{"formula": "Ga₃SbTe₆", "case": "sheet", "xc": "HSE06", "calculated electronic band gap [eV]": 0.63}
{"formula": "MgAs2O5", "sg": "Cmcm", "xc": "SCAN", "remark": "doubtful", "D(E) averaged from about 0.4 eV below to about 0.4 eV above EF [states/eV per atom]": 0.169}
{"formula": "CoCuRh4O8", "sg": "F-43m", "case": "-2.25% uniaxial strain along [001]", "xc": "PET-OMat-S (machine-learned potential)", "strain energy [meV/atom]": 2.006, "longitudinal stress in uniaxial tension (+) or compression (−) [GPa]": -2.501}
{"formula": "Ga₃Al₂Sb₂As₃", "sg": "No. 160", "xc": "MACE-MPA-0 (machine-learned potential)", "shear modulus (VRH average) [GPa]": 25.83, "Hill Young's modulus EH [GPa]": 66.99, "elastic stiffness c11 [GPa]": 93.43, "elastic stiffness c12 [GPa]": 35.54, "elastic stiffness c13 [GPa]": 32.16, "elastic stiffness c33 [GPa]": 107.7}
{"formula": "MgZnO2", "sg": "C2", "experimental value": "Mg0.5Zn0.5O (alloy): band gap 4.5 eV (film)", "xc": "PBEsol", "calculated electronic band gap [eV]": 1.83}
{"formula": "GeZrN₂", "sg": "No. 166", "xc": "optB88-vdW", "shear modulus (VRH average) [GPa]": 96.17, "Hill Young's modulus EH [GPa]": 238.8, "elastic stiffness c11 [GPa]": 307.2, "elastic stiffness c12 [GPa]": 80.07, "elastic stiffness c13 [GPa]": 75.53}
{"formula": "zinc-blende BP", "case": "+2.25% (001) biaxial strain", "experimental value": "unstrained BP (F-43m): volume 11.68 Å³/atom (diffraction)", "xc": "GFN1-xTB (tight binding)", "mean atomic volume [Å^3/atom]": 12.3}
{"formula": "In₂Ga₃AlP₆", "sg": "No. 8", "xc": "GFN1-xTB (tight binding)", "lowest zone-center optical phonon frequency (negative if imaginary) [cm⁻¹]": 50.41}
{"formula": "SnGeSi₄N₈", "sg": "No. 6", "xc": "PBE", "calculated electronic band gap [eV]": 2.66}
{"formula": "BaScAg₂Sb₄", "sg": "No. 99", "xc": "PBEsol", "mean atomic volume [Å^3/atom]": 26.3}
{"formula": "W4S3Se5", "sg": "P3m1", "case": "P3m1 order with 10% unlike pairs", "xc": "PBE+D3(BJ)", "formation energy [eV atom⁻¹]": -0.69}
{"formula": "HfZrNi₂Sn₂", "sg": "No. 160", "case": "uniaxial strain ∥ [0001]: -2%", "xc": "LDA", "a-axis lattice constant [Å]": 4.259, "unit-cell edge length c [Å]": 20.34, "crystal density [g/cm^3]": 9.736, "mean NN distance [Å]": 2.549, "shortest Ni–neighbor distance in the first coordination shell [Å]": 2.541, "d_max from Ni to its first coordination shell [Å]": 2.602}